Computed values

crystal & symmetry & system & theory & remark & result & measured \\
\hline
Ga7AlTe8 & P3m1 & on the lattice of Ga7AlSe8 & rVV10 & without LO-TO splitting & highest Γ-point phonon frequency 429 cm-1 & - \\
Cu$_{2}$GeSSe$_{2}$ & No. 36 & - & PBEsol & - & mean atomic volume 20.0 Å3/atom & - \\
2H-SnS2 & P-3m1 & +0.75% shear strain between [0001] and [11-20] & LDA & doubtful: it relaxed to a cell whose proportions differ from the given one's by over 8% & strain energy per atom 0.066 meV atom⁻¹; shear stress τ 0.126 GPa & - \\
SrPt$_{2}$Cd$_{3}$ & No. 191 & - & r²SCAN & - & mean density of states in a window of roughly ±0.2 eV centred on E$_{F}$ 0.355 states/eV per atom; G$_{VRH}$ 32.56 GPa; polycrystalline Young's modulus (Hill) 86.61 GPa; second-order elastic constant C$_{11}$ 107.3 GPa; second-order elastic constant C$_{12}$ 52.85 GPa; second-order elastic constant C$_{13}$ 77.48 GPa & - \\
SnPbGe$_{10}$ & No. 8 & - & GFN1-xTB (tight binding) & - & mean atomic volume 26.2 Å3/atom & - \\
Sr$_{2}$PdSe & No. 166 & - & PBEsol & - & calculated energy gap 0.61 eV & - \\
Ir$_{4}$Ni & No. 166 & -3% biaxial strain in the (0001) plane, other dimensions held & r²SCAN & without LO-TO splitting & highest Γ-point phonon frequency 289 cm-1 & - \\
NiAl & Amm2 & on the lattice of AgAl & LDA & - & mean density of states in a window of roughly ±0.2 eV centred on E$_{F}$ 0.575 states/eV per atom & - \\
SrCa$_{2}$Au & No. 99 & - & PBEsol & - & second-order elastic constant C$_{13}$ 18.03 GPa; second-order elastic constant C$_{33}$ 32.99 GPa; second-order elastic constant C$_{44}$ 15.13 GPa; Drude plasma energy ħω_p averaged over directions 3.605 eV; intraband plasma energy for polarisation parallel to the basal plane 3.471 eV; Drude plasma energy ħω_p along the c axis 3.859 eV & - \\
Ca$_{4}$YScSe$_{6}$ & No. 12 & - & HSEsol & - & mean atomic volume 23.6 Å3/atom & - \\
HfIrAu2 & P4/mmm & - & vdW-DF3-opt2 & - & calculated energy gap 0.00 eV & - \\
AgCu2PSe4 & I-42m & - & r²SCAN+D4+SOC & - & CBM effective mass 0.09 m_e & - \\
KSrSb & No. 216 & - & r²SCAN & - & calculated minimum vertical band gap 1.827 eV & - \\
Cu3Au-type NiPt$_{3}$ & - & - & HSE06 & doubtful: the run may have ended in a false, metastable or unconverged electronic or spin state & wavenumber of the lowest-lying optical phonon at the Brillouin zone centre (negative if imaginary) 116.7 cm-1 & - \\
Pd$_{8}$B$_{3}$C & No. 89 & - & PBEsol & - & mean density of states in a window of roughly ±0.4 eV centred on E$_{F}$ 0.389 states/eV per atom & - \\
FrRb$_{2}$Ag$_{3}$Bi$_{2}$ & No. 166 & - & r²SCAN & - & calculated minimum vertical band gap 1.495 eV & - \\
InGaP2 & P3m1 & at 1 GPa & LAK & - & calculated minimum vertical band gap 1.556 eV & Ga0.5In0.5P (alloy, F-43m) at ambient pressure: band gap 1.9 eV (298 K, direct, random alloy (disordered Ga/In)) \\
MgScIrCu & No. 216 & - & PBEsol & - & bulk elastic modulus 125 GPa & - \\
Mg$_{4}$SnSb & No. 123 & - & PBEsol & - & mean atomic volume 26.0 Å3/atom & - \\
CaCdZn$_{3}$Se$_{5}$ & No. 44 & - & PBEsol+U & - & hole eff. mass (directional harmonic avg.) 0.797 m_e & - \\
TiTa$_{2}$V$_{3}$N$_{6}$ & No. 156 & - & r²SCAN & - & mean atomic volume 9.5 Å3/atom & - \\
BaZr$_{2}$As$_{2}$ & No. 139 & - & PET-MAD-S 1.6 (machine-learned potential) & - & second-order elastic constant C$_{44}$ 21.05 GPa; Poisson's ratio (Hill) 0.315; aggregate compressional wave velocity V$_{P}$ 3.795 km/s; polycrystalline transverse sound velocity 1.973 km/s; θ$_{D}$^el 220.5 K & - \\
ordered In$_{0.5}$Ga$_{0.5}$N & No. 115 & +1% biaxial strain in the (100) plane & PET-OMat-S (machine-learned potential) & - & strain energy per atom 2.541 meV atom⁻¹; average in-plane stress (σ$_{xx}$ + σ$_{yy}$)/2 (tensile > 0) 2.923 GPa & - \\
CsCuC$_{2}$ & No. 123 & on the lattice of RbCuC2 & SG4 & - & one-third of the trace of the high-frequency dielectric tensor 4.061; long-wavelength index of refraction (isotropic average) 2.015 & - \\
NaPd2 & Fd-3m & - & MS-PBEl & - & calculated energy gap 0.00 eV & - \\
CsCdP & No. 129 & - & PBEsol & - & wavenumber of the lowest-lying optical phonon at the Brillouin zone centre (negative if imaginary) 57.63 cm-1; mean phonon thermal conductivity κ$_{ph}$ at a temperature of 300 K 2.313 W/(m K); lattice contribution to the thermal conductivity normal to the c axis at 300 K 3.009 W/(m K); c-axis phonon thermal conductivity κ$_{ph}$ at T = 300 K 0.921 W/(m K); average lattice thermal conductivity of the isotopically pure crystal at 300 K 2.338 W/(m K) & - \\
ordered Ga$_{0.75}$Al$_{0.25}$N & No. 215 & - & vdW-DF & - & calculated energy gap 2.61 eV & Ga0.75Al0.25N (alloy, amorphous): optical gap 4.1 eV (film, from transmission cutoff near 300 nm, UV-visible transmission) \\
BaZrO$_{3}$ & No. 148 & - & PBEsol & - & mean atomic volume 16.0 Å3/atom & BaZrO3 (Pm-3m): volume 14.73 Å³/atom (diffraction) \\
ErSeF & P4/nmm & on the lattice of ErSF & PBEsol & - & average nearest-neighbor distance ⟨d$_{NN}$⟩ 2.510 Å; Se-site bond length averaged over the 13 nearest neighbours 3.023 Å & - \\
Cu$_{2}$NiSiO$_{4}$ & No. 10 & - & r²SCAN & - & mean atomic volume 10.0 Å3/atom & - \\
CaLiYIn & F-43m & - & r²SCAN & - & mean density of states in a window of roughly ±0.2 eV centred on E$_{F}$ 0.571 states/eV per atom; Fermi velocity averaged over the Fermi surface 4.005 10⁵ m/s & - \\
Pb4Zr3O10 & I4/mmm & - & mTASK & - & hole eff. mass (directional harmonic avg.) 0.678 m_e & - \\